DFT results

At the PBE+U level, Sr6ZnV2O12 in C2/m shows a ΔHf of -2.87 eV atom⁻¹.

According to GGA-PBEsol, Si8 Ta1 W3 in I4/mmm (uniaxial [001] strain of +2%) has a density of states within about 0.4 eV of the Fermi energy of 0.238 states/eV per atom.

According to PET-OMAD-S (machine-learned potential), a two-dimensional crystal of Sb₂S₃ (antimony sulfide) (isotropic in-plane strain of +1.5%) has a total energy per atom referenced to zero strain of 1.962 meV atom⁻¹ and a mean in-plane stress (σxx + σyy)/2 (negative in compression) of 0.491 N/m.

At the DFT-LDA level, B1 Ga1 P1 Sb1 in P3m1 (remark: doubtful) shows a low-frequency dielectric constant of 12.0.

According to GGA-PBE, SiC in P63/mmc (+1% uniaxial strain along [11-20]) has a lowest zone-center optical phonon frequency (negative if imaginary) of 138.3 cm-1.

According to vdW-DF-cx, AlB2-type NbB2 in P6/mmm (+1.2% biaxial strain in the (0001) plane) has a theoretical VBM–CBM gap of 0.00 eV. In the lab, unstrained NbB2 (AlB2 type, P6/mmm) shows a band gap of 0 eV (a metal, no gap).

At the PET-OMat-S (machine-learned potential) level, O6 Pb2 Sc1 Ta1 in Amm2 ((001)-plane biaxial strain: +2%, cell clamped out of plane) (remark: without LO-TO splitting) shows an ω_max(Γ) of 678 cm-1. In the lab, unstrained O6 Pb2 Sc1 Ta1 (Fm-3m) shows a highest zone-centre phonon of 830 cm⁻¹ (Raman scattering).

At the PET-OMat-S (machine-learned potential) level, Li1 S4 Zr2 in C2/m (-3.6% biaxial strain parallel to (100)) shows a total energy per atom referenced to zero strain of 27.41 meV atom⁻¹ and a mean in-plane stress σ∥ (positive = tensile) of -6.177 GPa.

According to r2SCAN meta-GGA, AlBNP in P3m1 has a V/N of 11.5 Å3/atom.

According to GGA-PBEsol, Ge1 Si1 Te8 Zr2 in Pmmm has a density of states within about 0.4 eV of the Fermi energy of 0.615 states/eV per atom.

According to HSE06 hybrid DFT, ordered Sc₀.₅Al₀.₅N in P3m1 (uniaxial [0001] strain of +1.5%) has a theoretical minimum direct energy gap of 4.404 eV.

According to GLLB-SC, rhombohedral BTO (+3% biaxial strain parallel to (0001)) has an average electron effective mass of 2.33 mₑ. In the lab, unstrained BaTiO3 (P4mm) shows an electron mass of 6.5 m_e.

According to CHGNet 0.3.0 (machine-learned potential), Co1 Ni2 Sn6 in I4/mmm (-1.6% biaxial strain parallel to (001)) has a V/N of 20.0 Å3/atom.

At the PET-OMat-S (machine-learned potential) level, SrIBr (strontium bromide iodide) in P4/nmm (at 1.5 GPa) shows a V/N of 37.1 Å3/atom.

According to optB88-vdW, C2 Nb1 Si1 in P6₃mc has a stiffness matrix element C33 of 339.8 GPa and a stiffness matrix element C44 of 64.34 GPa.

According to r2SCAN meta-GGA, Ga1 N3 Sc2 in P3̄m1 (+2.4% biaxial strain parallel to (0001)) has a hole effective mass mh* harmonically averaged over directions of 0.638 mₑ, a total energy per atom referenced to zero strain of 19.14 meV atom⁻¹ and a mean in-plane stress σ∥ (positive = tensile) of 11.46 GPa.